First-principles data

Task: estimate the r2SCAN result for titanium monosilicide (Cmmm, No. 65).
Answer: mean density of states in a window of roughly ±0.2 eV centred on E<sub>F</sub> 0.512 states/eV per atom

Task: estimate the PBE+U result for Tb<sub>2</sub>MnVO<sub>6</sub> (P2<sub>1</sub>/c, No. 14).
Answer: lattice parameter a 5.353 Å, cell parameter along the b axis 5.729 Å, lattice constant c 9.472 Å and β angle of the conventional unit cell 124.1 deg

Q: What does r2SCAN+rVV10 give for ThPdSn (F-43m)?
A: The E<sub>form</sub> is -0.96 eV per atom.

Task: estimate the vdW-DF-C09 result for WTaSe<sub>2</sub>Te<sub>2</sub> (P-6m2, No. 187).
Answer: mean density of states in a window of roughly ±0.2 eV centred on E<sub>F</sub> 0.544 states/eV per atom

Q: What does PBE+U give for Co<sub>5</sub>Al<sub>3</sub>O<sub>9</sub>F (Pm, No. 6)?
A: The largest single-site spin moment (m<sub>max</sub>) is 2.740 μB.

Task: estimate the PBE result for NiSi (Pmmn) (+0.75% biaxial strain in the (001) plane) (remark: without LO-TO splitting).
Answer: highest optical phonon frequency at Γ 402 cm⁻¹
Measurements on NiSi (Pnma) find a highest zone-centre phonon of 398 cm⁻¹ (film, Raman scattering at room temperature).

Task: estimate the PET-OMAD-S+D3(BJ) (machine-learned potential) result for ordered Hf<sub>0.25</sub>Ti<sub>0.75</sub>O<sub>2</sub> (P2, No. 3) ((001) biaxial strain, ε = +2%).
Answer: ΔE vs. the undeformed cell 8.529 meV per atom and mean in-plane normal stress in the tension-positive convention 6.332 GPa

Q: What does LDA give for ordered PbSi<sub>1.5</sub>Ge<sub>1.5</sub>C (R3m, No. 160)?
A: The mean density of states in a window of roughly ±0.2 eV centred on E<sub>F</sub> is 0.208 states/eV per atom.

Task: estimate the PBEsol result for rhombohedral barium metatitanate ((0001) biaxial strain, ε = -1.5%) (remark: doubtful: the result may have an error that comes from the set-up or the analysis).
Answer: harmonic mean of the directional hole effective masses 1.116 mₑ

Q: What does PBEsol give for K<sub>4</sub>PtPd (R-3m, No. 166)?
A: The elastic tensor component C<sub>33</sub> is 21.79 GPa, the elastic tensor component C<sub>44</sub> is 8.14 GPa, the Poisson's ratio (Voigt–Reuss–Hill average) is 0.294, the longitudinal acoustic velocity (polycrystalline average) is 2.595 km s⁻¹, the shear sound speed (polycrystalline) is 1.403 km s⁻¹ and the Debye characteristic temperature from elastic data is 141.1 K.

Q: What does PBEsol give for dialuminum tritelluride (R3, No. 146)?
A: The lattice parameter a is 7.194 Å, the lattice constant c is 20.72 Å, the density ρ is 4.686 g/cm^3 and the average nearest-neighbor distance ⟨d<sub>NN</sub>⟩ is 2.584 Å.
In the lab, Al2Te3 (phase not stated) shows a density of 4.5 g/cm³ (300 K).

Task: estimate the MACE-MPA-0 (machine-learned potential) result for hcp copper (uniaxial [11-20] strain of +2%).
Answer: ΔE vs. the undeformed cell 1.651 meV per atom and uniaxial stress (+ tensile, − compressive) 2.087 GPa

Task: estimate the PBE0@PBE result for ordered In<sub>0.5</sub>Ga<sub>0.5</sub>Te (P-6m2, No. 187).
Answer: theoretical bandgap 1.38 eV

Q: What does PBEsol give for Re<sub>3</sub>Co<sub>5</sub> (Pmm2, No. 25) ((010) biaxial strain, ε = +1.2%)?
A: The net magnetic moment μ is 0.60 μ_B/atom.

Q: What does SevenNet-0 (machine-learned potential) give for Bi<sub>3</sub>V<sub>3</sub>N<sub>8</sub> (Pm, No. 6) (ε = +2.4% along [100], all other strain components zero) (remark: doubtful: it relaxed to a cell whose proportions differ from the given one's by over 8%)?
A: The ΔE vs. the undeformed cell is 1.404 meV per atom and the uniaxial stress (+ tensile, − compressive) is 1.051 GPa.

Task: estimate the PBE result for cubic perovskite SrVO<sub>3</sub> ((001)-layered antiferromagnetic order).
Answer: mean density of states in a window of roughly ±0.4 eV centred on E<sub>F</sub> 0.339 states/eV per atom

Task: estimate the MACE-MPA-0 (machine-learned potential) result for HgBa<sub>2</sub>CuO<sub>4</sub> (P4/mmm, No. 123) (uniaxial [100] strain of +1.5%).
Answer: ΔE vs. the undeformed cell 1.343 meV per atom and uniaxial stress (+ tensile, − compressive) 1.498 GPa

Q: What does PBEsol give for ZrSnSe4 (I-4) (on the lattice of ZrSnS4)?
A: The average nearest-neighbor distance ⟨d<sub>NN</sub>⟩ is 2.527 Å and the average distance from the Se site to its 2 nearest neighbors is 2.535 Å.

Q: What does LDA give for lanthanum platinum bismuthide (F-43m, No. 216) (cell parameters taken from LuPtBi) (remark: without LO-TO splitting)?
A: The highest optical phonon frequency at Γ is 176 cm⁻¹.

Q: What does PBEsol give for AgCuCoSn (Pmm2, No. 25)?
A: The E<sub>form</sub> is 0.07 eV per atom.

Task: estimate the rev-vdW-DF2 result for MoTiSe<sub>3</sub>Te (P2<sub>1</sub>/m, No. 11) (ε = +1% along [100], all other strain components zero).
Answer: mean density of states in a window of roughly ±0.4 eV centred on E<sub>F</sub> 0.356 states/eV per atom, ΔE vs. the undeformed cell 0.900 meV per atom and uniaxial stress (+ tensile, − compressive) 1.340 GPa

Q: What does PBE+D4 give for β-AuSe (C2/m) (started as C2/m (form 1))?
A: The volume per atom is 22.0 Å3/atom.
Measurements on it find a volume of 23.02 Å³/atom (diffraction).

Q: What does PBEsol give for Cu6ZnGe (P-6m2) (+0.8% biaxial strain in the (0001) plane)?
A: The volume per atom is 12.2 Å3/atom.

Task: estimate the revPBE result for SrCaTi2O6 (P4/mmm) (on the lattice of SrCaZr2O6) (remark: doubtful).
Answer: harmonic mean of the directional hole effective masses 1.375 mₑ

Task: estimate the r2SCAN result for CuGa<sub>5</sub>Se<sub>8</sub> (F-43m, No. 216).
Answer: density ρ 5.713 g/cm^3, average nearest-neighbor distance ⟨d<sub>NN</sub>⟩ 2.463 Å, lattice parameter a 10.67 Å and mean distance between the Ga site and its first-shell neighbors 2.580 Å

Task: estimate the HSE06@PBE result for Ba<sub>3</sub>AsPO<sub>8</sub> (R3m, No. 160) (uniaxial [0001] strain of +1.5%).
Answer: theoretical bandgap 6.35 eV

Task: estimate the PET-OMat-S (machine-learned potential) result for Fe<sub>2</sub>IrPd (P4/mmm, No. 123) ((001) biaxial strain, ε = -1.6%).
Answer: ΔE vs. the undeformed cell 4.463 meV per atom and mean in-plane normal stress in the tension-positive convention -3.487 GPa

Q: What does PBE+D3(BJ) give for LiMo3Se6 (P-3m1) (on the lattice of LiTi3Se6)?
A: The average nearest-neighbor distance ⟨d<sub>NN</sub>⟩ is 2.579 Å and the average distance from the Mo site to its 6 nearest neighbors is 2.580 Å.

Q: What does SevenNet-0 (machine-learned potential) give for a sheet of MnPTe3?
A: The E<sub>form</sub> is -0.11 eV per atom.

Q: What does PBE give for Si2GeSn (P3m1) (+2% biaxial strain in the (0001) plane)?
A: The lattice parameter a is 4.197 Å, the lattice constant c is 6.764 Å, the density ρ is 3.983 g/cm^3, the average nearest-neighbor distance ⟨d<sub>NN</sub>⟩ is 2.509 Å, the shortest Ge nearest-neighbour distance is 2.453 Å and the largest Ge–ligand distance in the first coordination shell is 2.536 Å.

Task: estimate the PBEsol result for K<sub>2</sub>AgAlCl<sub>6</sub> (Fm-3m, No. 225).
Answer: theoretical bandgap 2.07 eV

Q: What does SevenNet-l3i5+D3(BJ) (machine-learned potential) give for cubic perovskite potassium trifluoromagnesate (Pm-3m, No. 221) ((110) biaxial strain, ε = +1%)?
A: The volume per atom is 13.1 Å3/atom.
When unstrained KMgF3 (Pm-3m) is measured, the volume is 12.67 Å³/atom (diffraction).